Compound & Space group & System & Method & Remark & Result & measured \\
\hline
perovskite KMgF₃ & - & - & DFT-PBEsol & - & orientationally averaged electronic relative permittivity εr,∞ 2.119; direction-averaged n(0) 1.456; birefringence (ne − no) 0.000 & electronic permittivity 2.04 (cubic perovskite), refractive index 1.404 (powder, at 589 nm, grain immersion) \\
InGaAsSb & Pmm2, #25 & Zn at the Ga position (Zn_Ga), substituted fraction x = 1/8 & MACE-MPA-0 (machine-learned potential) & - & ΔE_sub 0.08 eV & - \\
HPbOBr & Pnma & (100) surface, 3.6 Å film & HSE06@PBE & - & E_vac − E_CBM 3.04 eV & - \\
Nb(110) slab & - & 9.4 Å slab & DFT-PBE & - & work function 4.51 eV & work function 4.63 eV ((110) face) \\
FeNi4 & I4/m & neutral Ni vacancy, 30-atom cell, Fe-rich & SevenNet-0 (machine-learned potential) & - & defect formation energy 1.25 eV & - \\
niobium phosphide NbP & I4₁md, #109 & Sn at the P position (Sn_P), substituted fraction x = 1/18 & DFT-PBE & - & computed E_LUMO − E_HOMO 0.000 eV & - \\
SrAg2Hg & Cmcm & (001) surface, 3.8 Å film & RPBE & - & near-Fermi-level density of states (DOS, window half-width ≈ 0.2 eV) 0.477 states/eV per atom & - \\
ordered Mg₀.₅Cd₀.₅Cl₂ & C2/m, #12 & Sb at the Cd position (Sb_Cd), substituted fraction x = 1/6 & PBE+D3(BJ) & - & total magnetic moment per cell 1 μB; largest local magnetic moment (spin contribution) 0.360 μB & - \\
molybdenum niobium sulfide MoNbS₄ & P6̄m2, #187 & neutral native Mo interstitial (Moᵢ), 24-site supercell & PBE+D3(BJ) & - & largest host-atom relaxation distance 2.995 Å & - \\
HfSn₄S₇Se₃ & P1, #1 & P at the Se position (P_Se) (site 1 of 3), substituted fraction x = 1/6 & PBE+D3(BJ) & doubtful: the moment doesn't fit the electron count, so bands are partly filled on this k-mesh & total magnetic moment per cell 0.888 μB; largest local magnetic moment (spin contribution) 0.144 μB & - \\
indium aluminum antimonide InAl₂Sb₃ & I4̄m2, #119 & (100) face, 6.7 Å slab & r2SCAN+D4 & - & E_vac − E_VBM 4.98 eV & - \\
calcite-type InBO₃ & - & neutral H at an interstitial site (Hᵢ), 40-site supercell & DFT (r2SCAN) & - & computed largest energy gap near the Fermi level 3.430 eV; computed E_LUMO − E_HOMO 0.000 eV & undoped InBO3 (R-3c): band gap 5.4 eV (powder) \\
θ-Al2O3 & C2/m & (100) surface, 5.8 Å film & hybrid DFT (HSE06) & - & E_vac − E_VBM 8.26 eV & - \\
hafnium chloride HfCl₄ & P2/c, #13 & - & PET-OMat-S+D3(BJ) (machine-learned potential) & - & shear modulus (VRH average) 6.05 GPa; E_Hill 15.41 GPa & - \\
nickel oxide Ni₂O₃ & R3̄c, #167 & (0001) face, 8.8 Å slab & hybrid DFT (HSE06) & - & net magnetization 0.40 μB/atom & - \\
Li2TaNbO6 & R3 & - & PET-OMat-S+D3(BJ) (machine-learned potential) & - & highest Γ-point phonon frequency of the simulation cell 880.8 1/cm; mixing energy relative to LiTaO₃ and LiNbO₃ in the R3c structure 2.648 meV per atom & - \\
Ru2CoNi & Pmmm & (110) surface, 8.4 Å film & DFT-PBEsol & - & computed bandgap 0.00 eV & - \\
vanadium cobalt silicide VCoSi & F4̄3m, #216 & - & DFT-PBE & - & hole effective mass (harmonic mean over directions) 0.698 m_0; shear modulus (VRH average) 105.1 GPa; E_Hill 266.8 GPa; elastic stiffness c11 319.8 GPa; elastic stiffness c12 129.1 GPa & - \\
h-TiAl₂ & - & - & DFT-PBEsol & - & cell volume per atom 15.6 Å³ per atom & volume 16.09 Å³/atom (diffraction) \\
WP2 & C2/m & (100) surface, 7.4 Å film & optB88-vdW & - & near-Fermi-level density of states (DOS, window half-width ≈ 0.2 eV) 0.554 states/eV per atom & - \\
platinum nickel silicide PtNiSi₂ & Pmc2₁, #26 & (010) face, 17.3 Å slab & DFT-PBEsol & - & work function 4.78 eV & - \\
hexagonal CdSe(101̄0) slab & - & 11.2 Å slab & PBE+D3(BJ) & - & E_vac − E_CBM 4.34 eV & CdSe (hexagonal, P63mc): electron affinity 4.95 eV \\
RuIr intermetallic & R3̄m, #166 & (112̄0) face, 4.0 Å slab & DFT-PBEsol & - & work function 4.74 eV & - \\
A15 Mo3Si & Pm-3n & Ga substituting for Si, 1 in 8 & DFT-PBE & - & ΔE_sub 0.56 eV & - \\